compound & symmetry & case & experimental value & method & remark & result \\
\hline
InAl2GaBAs5 & Cm & +2% biaxial strain in the (001) plane & - & DFT-HSE06 & - & lattice constant a 21.07 Å; lattice constant b 3.998 Å; lattice constant c 5.499 Å; density 4.648 g/cm³; mean distance to the nearest neighbour 2.346 Å; shortest distance from Al to its first shell of neighbours 2.438 Å \\
SnSi3 & P3m1 & +0.75% biaxial strain in the (0001) plane & - & DFT-r2SCAN & - & lattice constant a 4.056 Å; lattice constant c 6.672 Å; density 3.546 g/cm³; mean distance to the nearest neighbour 2.429 Å; shortest distance from Sn to its first shell of neighbours 2.538 Å; longest distance from Sn to its first shell of neighbours 2.609 Å \\
Ta2TiCo9 & P-3m1 & - & - & DFT-r2SCAN & - & lattice constant a 5.065 Å; lattice constant c 6.202 Å; density 11.33 g/cm³; mean distance to the nearest neighbour 2.518 Å; shortest distance from Co to its first shell of neighbours 2.513 Å; longest distance from Co to its first shell of neighbours 2.553 Å \\
Zr$_{2}$Ni$_{2}$Sn & No. 65 & (010) plane strained biaxially by -0.75% & - & DFT-r2SCAN & - & lattice constant a 3.992 Å; lattice constant b 13.21 Å; lattice constant c 3.296 Å; density 8.000 g/cm³; mean distance to the nearest neighbour 2.573 Å; shortest distance from Ni to its first shell of neighbours 2.450 Å \\
InAl$_{3}$AsSb$_{3}$ & No. 8 & - & - & DFT-HSE06 & - & lattice constant a 14.37 Å; lattice constant b 4.339 Å; lattice constant c 7.527 Å; density 4.570 g/cm³; mean distance to the nearest neighbour 2.599 Å; β of the conventional cell 100.0 ° \\
HgTe & F-43m & at 8 GPa & HgTe (F-43m) at ambient pressure: density = 8.081 g/cm³ (single crystal, 290 K); HgTe (zincblende, F-43m) at ambient pressure: a = 6.43 Å (298 K) & DFT-PBEsol & - & lattice constant a 6.225 Å; density 9.037 g/cm³; mean distance to the nearest neighbour 2.695 Å; shortest distance from Hg to its first shell of neighbours 2.695 Å; longest distance from Hg to its first shell of neighbours 2.695 Å; change in volume -12.58 % \\
Hf$_{2}$NbC$_{3}$ & No. 164 & ε_[0001] = -0.8%, uniaxial & - & DFT-r2SCAN & - & lattice constant a 3.245 Å; lattice constant c 7.881 Å; density 11.22 g/cm³; mean distance to the nearest neighbour 2.280 Å; shortest distance from Nb to its first shell of neighbours 2.261 Å; longest distance from Nb to its first shell of neighbours 2.261 Å \\
Sc$_{2}$InGaN$_{4}$ & No. 160 & - & - & DFT-r2SCAN & - & lattice constant a 3.174 Å; lattice constant c 30.78 Å; density 6.132 g/cm³; mean distance to the nearest neighbour 2.217 Å \\
Sr$_{2}$SnO$_{2}$S$_{2}$ & No. 12 & - & - & DFT-r2SCAN & - & lattice constant a 12.14 Å; lattice constant b 3.830 Å; lattice constant c 7.024 Å; density 4.638 g/cm³; mean distance to the nearest neighbour 2.298 Å; β of the conventional cell 121.2 ° \\
Hg$_{2}$Mg$_{4}$SeTe$_{5}$ & No. 156 & ε_[11$\bar{2}$0] = +1.6%, uniaxial & - & DFT-r2SCAN & - & lattice constant a 4.548 Å; lattice constant c 22.15 Å; density 5.028 g/cm³; mean distance to the nearest neighbour 2.755 Å; shortest distance from Te to its first shell of neighbours 2.785 Å; longest distance from Te to its first shell of neighbours 2.846 Å \\
MgZnSSe & No. 115 & (001) plane strained biaxially by +2% & - & DFT-r2SCAN & - & lattice constant a 4.081 Å; lattice constant c 11.07 Å; density 3.616 g/cm³; mean distance to the nearest neighbour 2.438 Å; shortest distance from Se to its first shell of neighbours 2.468 Å; longest distance from Se to its first shell of neighbours 2.555 Å \\
Fr$_{2}$CdTe$_{2}$ & No. 72 & - & - & DFT-r2SCAN & - & lattice constant a 8.128 Å; lattice constant b 15.78 Å; lattice constant c 7.535 Å; density 5.594 g/cm³; mean distance to the nearest neighbour 3.315 Å \\
BeZnTe$_{2}$ & No. 31 & ε_[001] = -2.4%, uniaxial & - & DFT-r2SCAN & - & lattice constant a 4.188 Å; lattice constant b 8.403 Å; lattice constant c 5.741 Å; density 5.417 g/cm³; mean distance to the nearest neighbour 2.485 Å; shortest distance from Be to its first shell of neighbours 2.440 Å \\
epsilon-Ti$_{2}$N & - & - & a = 4.945, c = 3.034 Å (diffraction), density = 4.91 g/cm³ (X-ray density) & DFT-r2SCAN & - & lattice constant a 4.935 Å; lattice constant c 3.023 Å; density 4.950 g/cm³; mean distance to the nearest neighbour 2.072 Å; mean distance from Ti to its 3 nearest neighbours 2.072 Å \\
TiMn$_{2}$O$_{6}$ & No. 162 & - & - & DFT-r2SCAN & not the ground state & lattice constant a 4.782 Å; lattice constant c 4.300 Å; density 4.948 g/cm³; mean distance to the nearest neighbour 1.892 Å \\
LuBiO3 & R-3 & at 8 GPa & - & DFT-r2SCAN & - & lattice constant a 5.853 Å; lattice constant c 13.93 Å; density 10.41 g/cm³; mean distance to the nearest neighbour 2.176 Å; shortest distance from Lu to its first shell of neighbours 2.159 Å; longest distance from Lu to its first shell of neighbours 2.264 Å \\